Computed values

Compound	Symmetry	Case	Theory	Remark	Result	expt.
willemite-II silicon nitride	-	ε = +2.4% along [111], all other strain components zero	HSE06@PBE	-	calculated minimum direct band gap 5.453 eV	unstrained Si3N4 (cubic spinel, Fd-3m): band gap = 4.8 eV (powder, soft X-ray absorption and emission spectroscopy)
S₄SnSr₂	Ama2	-2.4% (010) biaxial strain	mBJ	doubtful	directional harmonic mean hole mass ⟨1/mh*⟩⁻¹ 0.974 m_e	-
NaBaZrTaO6	F-43m	-	HSE06	-	calculated minimum direct band gap 4.253 eV	-
Sb2SSeI2	-	sheet, -3% biaxial strain in its plane	PBE+D3(BJ)	-	electron effective mass 0.51 m_e	-
I₃NaPb	Pm3̄m	-	GGA-PBEsol	-	mean atomic volume 48 A^3/atom	-
Al₃O₆Ti	R3	-	GGA-PBE	-	mean density of states in a window of roughly ±0.2 eV centred on EF 0.439 states/eV per atom; spin polarisation of the electronic states near the Fermi level 100 %; largest single-site spin moment (m_max) 0.673 Bohr magnetons	-
Al2O3	R3m	-	GGA-PBEsol	-	calculated density 3.708 g cm⁻³; mean distance to the closest neighbouring atom 1.870 angstrom; cell length a 3.020 angstrom; c-axis lattice parameter 17.34 angstrom; shortest Al nearest-neighbor distance 1.744 angstrom	Al2O3 (hexagonal, R-3c): density = 4 g/cm³
La2Y2Lu2O9	P3m1	-1.2% uniaxial strain along [0001]	r²SCAN	doubtful	electron effective mass 1.99 m_e	-
HfSi₄WZr₂	Pm	-	GGA-PBE	-	mean density of states in a window of roughly ±0.2 eV centred on EF 0.530 states/eV per atom	-
indium niobate (InNbO₄)	Cmmm	+1% (001) biaxial strain	GGA-PBEsol	-	electron effective mass 0.58 m_e	-
CaO₄Sn₂Zn	I4mm	+2% (001) biaxial strain	PBE+D3(BJ)	-	average in-plane stress (tensile positive) 2.251 GPa	-
PbSnTe₂	P4/mmm	-	PET-OMat-S (machine-learned potential)	-	C44 9.94 GPa; Poisson's ratio from the Hill-averaged bulk and shear moduli 0.283; longitudinal wave velocity of the polycrystalline aggregate 3.006 km/s; speed of sound (shear waves, polycrystal) 1.654 km/s; θD from elastic constants 168.9 K	Pb0.50Sn0.50Te (alloy, NaCl type, Fm-3m): Debye temperature = 181.7 K (6.8e+19 carriers per cm³, from elastic constants)